Computed values

Crystal & Space group & Case & Method & Remark & Result & observed \\
\hline
Hf3ZrS4Se4 & Pm & - & PBE+D3(BJ) & - & harmonic mean of the directional hole effective masses 0.719 m_e & - \\
potassium aluminum molybdate (10-10) surface & P-3m1, no. 164 & 4.9-Å-thick slab & HSE06@PBE & - & calculated band gap 1.99 eV & - \\
PbSnTeSe & P4/mmm, no. 123 & - & PW91 & doubtful: it includes the strain energy of another functional's geometry & mixing energy relative to PbSnTe₂ and PbSnSe₂ in the P4/mmm structure 43.44 meV per atom & - \\
GeC₅ & P3m1, no. 156 & - & LDA & - & calculated minimum direct band gap 2.796 eV & - \\
chalcopyrite copper indium diselenide (110) surface & - & 8.1-Å-thick slab & LDA & - & electron affinity 4.67 eV & CuInSe2 (chalcopyrite, I-42d): electron affinity 4.58 eV (300 K) \\
Si3GeSn2 & Imm2 & - & MACE-MPA-0 (machine-learned potential) & - & K0 64 GPa & - \\
HfZrCN (11-20) surface & R3m, no. 160 & 8.1-Å-thick slab & PBEsol & - & mean nearest-neighbour (NN) spacing 2.184 Å; geometric slab thickness excluding atomic radii 6.455 Å; shortest interatomic distance 2.118 Å & - \\
Sn₃SSe₅ & - & neutral Se monovacancy (site 2 of 5) in a sheet, 27-atom simulation cell & HSEsol & - & calculated largest Eg near the Fermi energy 1.259 eV; calculated HOMO-LUMO gap 0.252 eV & - \\
C54 titanium digermanide (010) surface & Fddd, no. 70 & 10.7-Å-thick slab & SCAN & - & density of states within about 0.2 eV of the Fermi energy 0.485 states/eV per atom & - \\
PbSiGe₂ (11-20) surface & P3m1, no. 156 & 8.5-Å-thick slab & r2SCAN+SOC & doubtful: it includes the strain energy of another functional's geometry & γ_surf 0.63 J/m2 & - \\
NiAg3In2 & Pm & - & PBEsol & - & cell volume per atom 17.0 Å³ per atom & - \\
YTi₂Ga₄ (101) surface & I4/mmm, no. 139 & 12.5-Å-thick slab & optB88-vdW & doubtful: it includes the strain energy of another functional's geometry & γ_surf 1.43 J/m2 & - \\
HfSn₂STe₃Se₂ & - & sheet & PBE & - & density of states within about 0.4 eV of the Fermi energy 0.244 states/eV per atom & - \\
NiClI & R3m & - & rev-vdW-DF2 & - & ΔEf -0.53 eV/atom & - \\
GeSi₁₁ & P3m1, no. 156 & Mg incorporated on the Si sublattice (site 9 of 11), 1 out of 44 & PBE & doubtful & ΔE_sub 1.84 eV & - \\
ordered GeS₁.₂₅Se₀.₇₅ & - & sheet & HSE06 & doubtful: the step to a band edge, which was taken from another method's bands, may not hold here & calculated band gap 0.63 eV & - \\
Co2GeSi & P21 & (001) surface, 13.7 Å film & r²SCAN & doubtful: it includes the strain energy of another functional's geometry & γ_surf 2.03 J/m2 & - \\
Y₂Sc₂InN₅ & I4/mmm, no. 139 & C incorporated on the N sublattice (next to 5 Sc and 1 Y), 10% C substitution & PBE & - & lattice constant a 3.358 Å; c 23.71 Å; average bond length at the dopant site (6 nearest neighbors) 2.366 Å; atomic volume change ΔΩ/Ω0 1.026 % & - \\
ordered Ga₀.₅Al₀.₅P (100) surface & P-4m2, no. 115 & 9.7-Å-thick slab & PBEsol+D3 & doubtful: it includes the strain energy of another functional's geometry & γ_surf 1.10 J/m2 & - \\
SnGe₂N₄ & Imma, no. 74 & C incorporated on the N sublattice (next to 3 Ge and 1 Sn), 1 out of 16 & PBE & doubtful: it includes the strain energy of another functional's geometry & ΔE_sub 2.59 eV & - \\
ordered Mg₀.₅Cd₀.₅GeP₂ & I-4, no. 82 & - & MACE-MPA-0+D3(BJ) (machine-learned potential) & - & cell volume per atom 21.9 Å³ per atom & - \\
Pt₃CuAl₄ & R3, no. 146 & - & PET-OMAD-S (machine-learned potential) & - & K0 165 GPa & - \\
lutetium oxyfluoride (0001) surface & R-3m, no. 166 & 12.4-Å-thick slab & LDA & - & ionisation energy 6.86 eV & - \\
ordered Mg₀.₅Cd₀.₂₅Zn₀.₂₅Te & P1, no. 1 & neutral Zn monovacancy (site 1 of 2), 32-atom simulation cell & PBE & doubtful & M_tot per cell 0.487 μ_B; largest local spin magnetic moment μ_spin 0.072 μ_B & - \\
Li3Al2GaO6 & P31m & (10-10) surface, 13.9 Å film & r²SCAN & doubtful: it includes the strain energy of another functional's geometry & γ_surf 1.16 J/m2 & - \\
TiCo & Pm-3m & (110) surface, 12.5 Å film & PBEsol & - & WF 4.19 eV & - \\
fluorite-type cobalt disilicide & Fm-3m, no. 225 & Zn incorporated on the Si sublattice, 1 out of 16 & MACE-MPA-0 (machine-learned potential) & - & ΔE_sub 0.97 eV & - \\
sperrylite (platinum diarsenide) & - & Pb incorporated on the As sublattice, 1 out of 16 & revTPSS & - & calculated HOMO-LUMO gap 0.000 eV & - \\
WRh₃ & P6₃/mmc, no. 194 & biaxially strained by +1% in the (0001) plane & AM05 & - & density of states within about 0.4 eV of the Fermi energy 0.731 states/eV per atom & - \\
bismuth tellurochloride & P6₃mc, no. 186 & - & r2SCAN+D3(BJ) & - & calculated band gap 1.51 eV & band gap 0.7 eV (polar hexagonal layered, optical spectroscopy) \\
Fe₃Co₂Ni (11-20) surface & P-3m1, no. 164 & 8.0-Å-thick slab & r2SCAN+rVV10 & - & density of states within about 0.2 eV of the Fermi energy 0.570 states/eV per atom; spin polarization around the Fermi energy -49.89 %; largest local spin magnetic moment μ_spin 3.210 μ_B & - \\
ScTaB₄ & Pmmm, no. 47 & neutral Sc monovacancy, biaxially strained by -1.5% in (001) (hexagonal {10-10}), supercell of 24 atoms, referenced to the elemental phases & MACE-MPA-0 (machine-learned potential) & - & defect formation energy 4.18 eV & - \\